First-principles data

Calculations on Rb2Cu2TiS4 (P42/mcm) with PBE0 yield an energy of formation of -1.2 eV/atom.

Measurements on BaMnF4 (Cmc21) find a = 4.22, b = 15.1, c = 6 Å (255 K, diffraction, on the paper's own axes). Calculations on BaMnF4 (Cmc2_1) with vdW-DF3-opt2 yield a lattice constant a of 4.250 Å, a lattice constant b of 14.993 Å and a lattice constant c of 5.923 Å.

In experiments on NaSi3BO8 (P-1), the bulk modulus is 69 GPa (reedmergnerite, single crystal, high-pressure X-ray diffraction). Calculations on NaSi3BO8 (P-1) with rVV10 yield a bulk modulus of 76 GPa.

In experiments on ZnSe (F-43m), the volume is 22.55 Å³/atom (diffraction). With r2SCAN-L, we obtain for ZnSe a volume of 23 Å³/atom.

Experimentally, Na2Ti2Sb2O (I4/mmm) has a = 4.16, c = 16.558 Å (anti-K2NiF4 type, 150 K, powder neutron diffraction). With revPBE+D3, we obtain for Na2Ti2Sb2O (I4/mmm) a lattice constant a of 4.097 Å and a lattice constant c of 16.016 Å.

Calculations on CaZn2 (Imma) with RPBE yield an elastic constant C33 of 59.4 GPa, an elastic constant C44 of 20.7 GPa and an elastic constant C66 of 15.2 GPa.

Experimentally, Ni2HfSn (Fm-3m) has a = 6.24 Å (diffraction). Calculations on full-Heusler Ni2HfSn with r2SCANh yield a lattice constant a of 6.214 Å.

Measurements on Mn2SiO4 (Pnma) find a volume of 11.62 Å³/atom (diffraction). With PBE, we obtain for Mn2SiO4 (Pnma) a volume of 12 Å³/atom.

Calculations on Zn3P2S8 (P-4n2) with r2SCAN+D3 yield an energy of formation of -0.6 eV/atom.

In experiments on Rh2MnSn (Fm-3m), the volume is 15.20 Å³/atom (diffraction). Calculations on Heusler Rh2MnSn (Fm-3m) with r²SCAN yield a volume of 15 Å³/atom.

With SCAN, we obtain for Y5Pb3 (P6_3/mcm) a volume of 29 Å³/atom.

Experimentally, LiTi2O4 (Fd-3m) has a highest zone-centre phonon of 625.4 cm⁻¹ (film, 294 K, polarised Raman scattering). With PET-OMat, harmonic, on a structure that the potential relaxed and DFT didn't, we obtain for LiTi2O4 spinel (remark: without LO-TO splitting) a top optical phonon of 602 cm-1.

Calculations on CuSiO3·H2O dioptase with rVV10 yield an isotropic shear modulus of 38.5 GPa, an isotropic Young's modulus of 101 GPa, an isotropic Poisson's ratio of 0.314, an elastic constant C11 of 144 GPa, an elastic constant C12 of 68.2 GPa and an elastic constant C13 of 58.1 GPa.

Calculations on Ti3GeC2 (P63/mmc) with SCAN yield a volume of 12 Å³/atom.

With rev-vdW-DF2, we obtain for C54 TiSi2 (Fddd) an elastic constant C33 of 398 GPa, an elastic constant C44 of 72.0 GPa and an elastic constant C66 of 115 GPa.

As measured, CaAl2Si2O7(OH)2·H2O (Cmcm) has a = 5.852, b = 8.797, c = 13.126 Å (296 K, diffraction, on the paper's own axes). Calculations on CaAl2Si2O7(OH)2·H2O (Cmcm) with r2SCAN+D3 yield a lattice constant a of 5.799 Å, a lattice constant b of 8.791 Å and a lattice constant c of 13.101 Å.